First-principles data

Compound	Symmetry	System	Theory	Calculated band gap [eV]	experimental value
YNaSn2S4	P2/m	-	WC	0.73	-
pyrite-type silica	-	-	r2SCAN-L	4.78	SiO2 (phase not stated): band gap 9.0 eV (300 K)
Sr2PtNi3	R-3m	-	HSE06 hybrid DFT	0.00	-
MnTlCsCl4Br2	No. 119	-	HSE06 hybrid DFT	1.42	-
RuHf3	No. 223	in the Nb3Ru lattice	DFT (PBEsol)	0.00	-
Mg6Pt2Ag	P-3m1	-	HSE12s	0.00	-
C12H4F4At2O2	No. 2	-	rVV10	0.67	-
MnCuO2	No. 2	-	DFT (PBEsol)	0.41	-
Sr3Sb2O4Te2	R-3m	-	HSE06+D3(BJ)	1.64	-
Mn5B3	No. 140	-	PBEsol+DMFT	0.00	-
B2 MoW	-	(001) in-plane biaxial strain of +2%	DFT (PBEsol)	0.00	-
Cu3AgPd2	No. 123	-	HSE06 hybrid DFT	0.00	-
dihafnium sulfide	No. 194	strained +2.25% in shear between [0001] and [11-20]	r2SCAN meta-GGA	0.00	-
CrTi3HfC5	No. 160	(0001) in-plane biaxial strain of -1.5%	SCAN+rVV10	0.00	-
AgRu5Ta4	No. 12	-	HSE06 hybrid DFT	0.00	-
CrMg3O6	No. 146	-	r2SCAN meta-GGA	0.91	-
BiScPb2O6	No. 225	in the Pb2ScNbO6 lattice	HSE06 hybrid DFT	3.72	-
Li2Mg2Ca3P4	No. 164	-	r2SCAN meta-GGA	1.55	-
B2Al4As5P	No. 156	-	HSE06 hybrid DFT	1.09	-
MgCdHgS3	C222	-	rMS-RPBEl	1.39	-
IrVCaGe2	No. 119	-	r2SCAN meta-GGA	0.00	-
Pb8S5Se3	No. 12	C2/m ordering, 46% unlike pairs	DFT-LDA	0.34	-
Ga2Gd	No. 191	+1% uniaxial strain parallel to [1-100]	r2SCAN meta-GGA	0.00	-
AlGa2N3	No. 8	-	HSE06@PBE	3.89	AlGa2N3 (alloy, P63mc): band gap 4.09 eV (film, photoluminescence peak)
MoHfCa2O6	No. 225	-	r2SCAN meta-GGA	0.00	-
Cu2PtSc3	No. 123	-	DFT (PBEsol)	0.00	-
C8H8BrNSe2	P21	-	SOGGA11	1.52	-
SnLiNaTeO6	No. 146	-	HSE06 hybrid DFT	4.64	-
Sn2NbSe2S4	No. 12	(001) in-plane biaxial strain of -1.5%	HSEsol	0.00	-
krypton	No. 225	-	r2SCAN meta-GGA	8.06	Kr (solid): band gap 11.6 eV (between occupied and unoccupied single-particle bands)
C18H22N2O4	P-1	-	MS2	4.28	-
Cd4Cu2La3	No. 12	in the La3Cu2Zn4 lattice	HSE12	0.00	-